Computed values

compound  space group  system  experimental value  theory  remark  result
Sn2GeSi  R3m  -  -  PET-OMat-S (machine-learned potential)  -  lowest zone-center optical phonon frequency (negative if imaginary) 42.95 cm⁻¹
HfZrO4  P21, monoclinic  (100)-oriented surface, 5.1 Å film  -  DFT (PBEsol)  -  EA 4.00 eV
HfSiC2  R3m, rhombohedral  Hf_Si[0] defect, under +2.25% of biaxial strain in the (0001) plane (on the ordered crystal's own axes), 28-atom cell, from the pure elements  -  MS2  doubtful: it includes the strain energy of another functional's geometry  formation energy -1.23 eV
Ti2Mo2CN  I-4m2  -  -  DFT (PBE)  -  C33 220.5 GPa; C44 84.50 GPa
W4Ge3Si5  Pm, monoclinic  Vac_W[0] defect (site 4 of 4), 24-atom cell, from the pure elements  -  DFT (PBE)  doubtful: it includes the strain energy of another functional's geometry  formation energy 1.96 eV
CuInSSe  Cc  (010) surface, 12.2 Å film  bulk CuInSSe (alloy, I-42d): band gap = 1.2 eV  DFT (PBE)  -  theoretical min. direct gap 0.486 eV
Co3Ge2  P-6m2, hexagonal  (11-20)-oriented surface, 7.9 Å film  -  r2SCAN meta-GGA  doubtful  workfunction 4.74 eV
LiBeIrCu  F-43m  (110) surface, 9.8 Å film  -  r2SCAN meta-GGA  -  theoretical band gap E_g 0.00 eV
rocksalt ZrN  Fm-3m, cubic  (110)-oriented surface, 8.1 Å film  -  DFT (PBEsol)  -  surface energy σ 2.95 J/m²
InAl3As4  I-42m, tetragonal  -  -  PET-OMAD-S (machine-learned potential)  -  maximum phonon frequency at Γ (simulation cell) 357.5 cm⁻¹
WMoS4  R3m, rhombohedral  W_Mo[0] defect, 24-atom cell, from the pure elements  -  PBE+D3(BJ)  -  formation energy 0.16 eV
wurtzite CdTe  P63mc, hexagonal  (10-10)-oriented surface, 16.2 Å film  CdTe (phase not stated): ionisation energy = 5.78 eV (p-type, quoted as hole affinity)  r2SCAN meta-GGA  -  E_vac − E_VBM 5.57 eV
MgCoO2  Pmn21, orthorhombic  (100)-oriented surface, 4.9 Å film  -  DFT (PBE)  not the ground state  mean nearest-neighbour (NN) spacing 1.897 angstrom; film thickness (nucleus to nucleus) 3.327 angstrom; minimum distance between any two atoms 1.851 angstrom
CrOCl  Pmmn  neutral O interstitial, 24-atom cell  -  optB88-vdW  -  total spin moment m_s of the cell 24 Bohr magnetons; maximum spin magnetic moment on a single atom 2.807 Bohr magnetons
HfTiSi2  Pmc21, orthorhombic  -  -  DFT (PBE)  -  unit-cell parameter a 3.725 angstrom; cell parameter along the b axis 5.149 angstrom; lattice parameter c 6.758 angstrom; ρ_calc 7.238 g/cc; mean nearest-neighbour (NN) spacing 2.542 angstrom; minimum distance between any two atoms 2.437 angstrom
Nb5Se4  I4/m, tetragonal  Vac_Nb[0] defect (12-fold site), 27-atom cell  -  LAK  -  N(E) within ~0.4 eV of E_F 0.525 states/eV per atom
L12 Pt3Al  -  (111)-oriented surface, 4.5 Å film  -  SevenNet-0 (machine-learned potential)  -  surface energy σ 1.38 J/m²
CoCl2  P-3m1  sheet, 2 layers  -  rev-vdW-DF2  -  mean nearest-neighbour (NN) spacing 2.415 angstrom; thickness d from the bottommost to the topmost atom 8.422 angstrom; avg. interlayer spacing 5.732 angstrom
Sc3B2Al3N8  Pm, monoclinic  -  -  r2SCAN meta-GGA  -  volume 10.8 A^3/atom
TaCrMoC3  P3m1  V substituting for Ta, under +1% of biaxial strain in the (0001) plane, 25% V  -  r2SCAN meta-GGA  -  N(E) within ~0.4 eV of E_F 0.400 states/eV per atom; spin polarization ratio near the Fermi energy 23.88 %; total spin moment m_s of the cell 9.09 Bohr magnetons; maximum spin magnetic moment on a single atom 2.041 Bohr magnetons
SrZrO2  R3m, rhombohedral  -  -  MACE-MPA-0 (machine-learned potential)  -  compression modulus 97 GPa
Mg2Sn2As3  R3m, rhombohedral  (11-20)-oriented surface, 8.1 Å film  -  DFT (PBEsol)  -  E_vac − E_VBM 4.48 eV
WSSe  Imm2, orthorhombic  freestanding sheet, 1 layer  -  PBE+D3(BJ)  -  cleavage energy 0.56 J/m²
SnSi3  P3m1, trigonal  (11-20)-oriented surface, 10.0 Å film, hydrogen-capped  -  DFT-LDA  -  E_vac − E_VBM 4.68 eV
CaMgSi  Pnma, orthorhombic  (010)-oriented surface, 6.6 Å film  -  PET-OMat-S+D3(BJ) (machine-learned potential)  -  surface energy σ 1.26 J/m²
Ag2PdSn  P21/m, monoclinic  -  -  DFT (PBEsol)  -  volume 17.2 A^3/atom
Mn2P2S3Te3  Cm, monoclinic  freestanding sheet, 2 layers  -  rev-vdW-DF2  doubtful  workfunction 5.12 eV
Na6ZnSe4  P63mc, hexagonal  -  -  DFT (PBEsol)  -  volume 24.1 A^3/atom
hcp Fe  P63/mmc  (0001) surface, 5.7 Å film  bulk Fe (phase not stated): band gap = 0 eV (a metal, no gap)  DFT-LDA  doubtful  theoretical band gap E_g 0.00 eV
CsSbO2  C2/c  (001) surface, 7.1 Å film  -  DFT-LDA  -  EA 2.21 eV
L10 CoNi  P4/mmm  (110) surface, 8.6 Å film  -  MACE-MPA-0 (machine-learned potential)  -  surface energy σ 2.45 J/m²
TiWCP  R3m  (11-20) surface, 6.3 Å film  -  r2SCAN meta-GGA  -  N(E) within ~0.2 eV of E_F 0.645 states/eV per atom